BaSO4 (Pnma)
functional: PBE0
isotropic shear modulus: 16.2 GPa
isotropic Young's modulus: 44.1 GPa
isotropic Poisson's ratio: 0.363
elastic constant C11: 89.0 GPa
elastic constant C12: 44.6 GPa
elastic constant C13: 35.0 GPa
observed: shear modulus 22 GPa (barite), Young's modulus 57.8 GPa (barite, polycrystal, natural massive barite), Poisson's ratio 0.32 (barite, isotropic polycrystalline average)

rock-salt TiC (Fm-3m, cubic)
functional: OFR2
isotropic shear modulus: 189 GPa
isotropic Young's modulus: 458 GPa
isotropic Poisson's ratio: 0.211
elastic constant C11: 536 GPa
elastic constant C12: 128 GPa
elastic constant C13: 128 GPa
observed: shear modulus 186 GPa (single crystal, 298 K, carbon-deficient, C/Ti 0.91), Young's modulus 450 GPa (refractory fibre), Poisson's ratio 0.19, C11 500 GPa, C12 113 GPa (cubic, single crystal, 298 K)